wurtzite GaN by DFT-PBE => elastic constant C44 84.77 GPa, Poisson's ratio (Hill average) 0.273, Vickers hardness (empirical estimate) 14.86 GPa, longitudinal speed of sound in a polycrystal 7.418 km/s, transverse speed of sound in a polycrystal 4.149 km/s, elastic Debye temperature 597.9 K; vs experiment: C44 = 105 GPa (single crystal, 300 K), Poisson's ratio = 0.18 (single crystal, 298 K), Vickers hardness = 12 GPa (wurtzite, single crystal, 2 N load, average, as-grown, Vickers indentation), longitudinal speed of sound = 7.8 km/s (from the single-crystal elastic constants), transverse speed of sound = 4.44 km/s (from the single-crystal elastic constants), Debye temperature = 600 K (wurtzite)
rock-salt PbSe [Fm-3m, no. 225] by DFT-PBEsol => bulk modulus 54 GPa; vs experiment: bulk modulus = 50 GPa
wurtzite InSb by PET-MAD-S 1.6+D3(BJ) (machine-learned potential) => shear modulus (Hill average) 20.35 GPa, Young's modulus (Hill average) 53.08 GPa, elastic constant C11 75.10 GPa, elastic constant C12 34.39 GPa, elastic constant C13 24.86 GPa, elastic constant C33 88.76 GPa; vs experiment: InSb (zincblende, F-43m): shear modulus = 24.2 GPa (isotropic polycrystal average), Young's modulus = 61.9 GPa (isotropic polycrystal average)
orthorhombic Sn2NiCu5 [Amm2, no. 38], at p = 10 GPa by DFT (LDA) => density of states at the Fermi level 0.367 states/eV per atom
monoclinic ordered ScGa0.5Al0.5O3 [Cm, no. 8], ε_[100] = -1%, uniaxial by DFT-PBEsol => longest distance from O to its first shell of neighbours 2.253 Å, mean transverse strain 0.171 %
ScAl3O6 [Cm] by mBJ (remark: doubtful) => mean electron effective mass 2.00 m_e
trigonal NiFe2 [P-3m1, no. 164] by DFT-r2SCAN => volume 11.5 Å³/atom
2H-WSe2 [P63/mmc, no. 194], +3% (0001) biaxial strain, out-of-plane dimension fixed by PET-MAD-S 1.6+D3(BJ) (machine-learned potential) (remark: without LO-TO splitting) => highest zone-center phonon frequency 301 cm-1; vs experiment: unstrained WSe2 (P63/mmc): highest zone-centre phonon = 310 cm⁻¹ (resonant Raman scattering)
HfP2S6 [Fdd2] by DFT-r2SCAN => volume 27.4 Å³/atom
WTe2, freestanding sheet, uniaxially strained by -3% along a shortest lattice vector by WC (remark: doubtful) => hole mass (harmonic mean over directions) 0.428 m_e
B1 BaS, ε_[001] = +2%, uniaxial by DFT-PBE (remark: without LO-TO splitting) => highest zone-center phonon frequency 143 cm-1; vs experiment: unstrained BaS (Fm-3m): highest zone-centre phonon = 150 cm⁻¹ (infrared reflection TO mode)
Eu5Al5Sn [P-6m2] by PBE+U => net magnetic moment 0.00 μB/atom
tetragonal Ag13Mg3 [P4mm, no. 99], (001)-plane biaxial strain: -3% by DFT-PBEsol => strain normal to the (001) plane 4.143 %
rhombohedral LaAlO3 [R-3c], +3% biaxial strain in the (0001) plane by DFT-r2SCAN => hole mass (harmonic mean over directions) 1.068 m_e, energy relative to the unstrained cell 25.94 meV/atom, mean in-plane stress, positive in tension 12.45 GPa
Ti2Pt3S2Se8 [P-3m1] by DFT (LDA) => density of states within about 0.4 eV of the Fermi level 0.346 states/eV per atom
MnFeCo2Ni4 [Pmm2] by DFT-PBE => volume 11.2 Å³/atom